{"formula": "monoclinic C4H4N8", "sg": "#14", "case": "under an applied pressure of 2 GPa", "xc": "TASK", "theoretical band gap [eV]": 2.6}
{"formula": "CaLaIrZn", "sg": "Amm2", "case": "-1.5% uniaxial strain along [001]", "xc": "TM", "theoretical band gap [eV]": 0.0}
{"formula": "hexagonal In3Pt2Nd3", "sg": "#189", "xc": "PBEsol+SOC", "theoretical band gap [eV]": 0.0}
{"formula": "PtCu5Co4", "sg": "P3m1", "xc": "HSE06", "theoretical band gap [eV]": 0.0}
{"formula": "tetragonal MnYCu2Se4", "sg": "#121", "xc": "PBEsol+DMFT", "theoretical band gap [eV]": 0.0}
{"formula": "tetragonal PbCoZrLi", "sg": "#129", "xc": "PBEsol+DMFT", "theoretical band gap [eV]": 0.0}
{"formula": "tetragonal SnCoF6", "sg": "#87", "case": "alternating spin-up and spin-down (110) planes", "xc": "HISS", "remark": "doubtful: the cells may differ in a second way, such as a distortion that only some of them made, so their differences needn't come from the stated change", "theoretical band gap [eV]": 5.1}
{"formula": "tetragonal HfSr2O4", "sg": "#139", "case": "under an applied pressure of 15 GPa", "xc": "LDA", "theoretical band gap [eV]": 3.7}
{"formula": "orthorhombic Zn4RhIrSr2", "sg": "#38", "case": "lattice fixed to that of Ca2IrRhZn4", "xc": "HSE06", "theoretical band gap [eV]": 0.0}
{"formula": "inverse perovskite Ba3GeO", "sg": "#62", "case": "shear strain of +3.6% between the [001] and [100] directions", "xc": "M06", "theoretical band gap [eV]": 1.1, "measured": "Ba3GeO (Pnma): optical gap 0.58 eV (at an unstated temperature, by diffuse reflectance, on a polycrystal)"}
{"formula": "orthorhombic ordered Cs0.5K0.25Rb0.25Mg0.5Cd0.5Sb", "sg": "#42", "xc": "PBEsol", "theoretical band gap [eV]": 0.3}
{"formula": "trigonal RhCaO6Br", "sg": "#149", "case": "+2.4% (0001) biaxial strain, out-of-plane dimension fixed", "xc": "M11-L", "theoretical band gap [eV]": 1.5}
{"formula": "tetragonal titanium monosilicide", "sg": "#123", "case": "lattice fixed to that of TiAl", "xc": "PBEsol+DMFT", "theoretical band gap [eV]": 0.0, "measured": "unstrained TiSi (Pnma): band gap 0 eV (metallic, no gap)"}
{"formula": "trigonal SnPt4S6Se4", "sg": "#156", "case": "under an applied pressure of 0.5 GPa", "xc": "LDA", "remark": "doubtful: the gap is so narrow that the bands may be crossed or inverted", "theoretical band gap [eV]": 0.1}
{"formula": "Sr3LiPd3", "sg": "Cmcm", "case": "+1.8% shear strain between [010] and [100]", "xc": "r2SCAN", "theoretical band gap [eV]": 0.0}
{"formula": "tetragonal AuNi2V2", "sg": "#127", "xc": "HSE06", "theoretical band gap [eV]": 0.0}
{"formula": "In2Fe2SbTe3", "sg": "Imm2", "xc": "HSE06", "theoretical band gap [eV]": 0.0}
{"formula": "rhombohedral NbHfVS6", "sg": "#146", "xc": "PBEsol+DMFT", "theoretical band gap [eV]": 0.0}
{"formula": "rhombohedral SnCaC2O6", "sg": "#148", "case": "+3% (0001) biaxial strain, out-of-plane dimension fixed", "xc": "SCAN", "theoretical band gap [eV]": 3.9}
{"formula": "AgCdSeF", "sg": "P4/nmm", "case": "on the lattice of AgPbSeF", "xc": "HSE06", "theoretical band gap [eV]": 0.0}
{"formula": "trigonal ordered ZrReS0.5Te3.5", "sg": "#156", "xc": "HSE06", "theoretical band gap [eV]": 0.0}
{"formula": "rhombohedral W2TaN3", "sg": "#155", "xc": "HSE06", "theoretical band gap [eV]": 0.0}
{"formula": "rhombohedral strontium orthovanadate", "sg": "#166", "xc": "mBJ", "theoretical band gap [eV]": 4.6, "measured": "optical gap 3.85 eV (rhombohedral, fundamental absorption boundary, optical absorption)"}
{"formula": "rhombohedral copper carbodiimide", "sg": "#166", "xc": "TM", "theoretical band gap [eV]": 0.0}
{"formula": "orthorhombic MgCs2Si", "sg": "#63", "xc": "LDA", "theoretical band gap [eV]": 0.3}
{"formula": "triclinic C10H14O4Pt", "sg": "#2", "xc": "r2SCAN0", "theoretical band gap [eV]": 4.5}
{"formula": "Cu3AgO4", "sg": "Fmmm", "xc": "HSE06", "theoretical band gap [eV]": 0.0}
{"formula": "GeCl3", "sg": "R-3", "xc": "HSE06+D3", "theoretical band gap [eV]": 4.9}
{"formula": "hexagonal Na3Ba3As2Bi", "sg": "#189", "case": "under an applied pressure of 3 GPa", "xc": "vdW-DF3-opt2", "theoretical band gap [eV]": 0.7}
{"formula": "monoclinic NbTa2TiS8", "sg": "#10", "case": "shear strain of +3.6% between the [100] and [001] directions", "xc": "HISS", "theoretical band gap [eV]": 0.0}
{"formula": "orthorhombic Hg4La2Ba", "sg": "#71", "case": "lattice fixed to that of BaSr2Hg4", "xc": "HSE06", "theoretical band gap [eV]": 0.0}
{"formula": "tetragonal FeNaCs2ClF5", "sg": "#107", "xc": "DD-r2SCANH", "theoretical band gap [eV]": 6.9}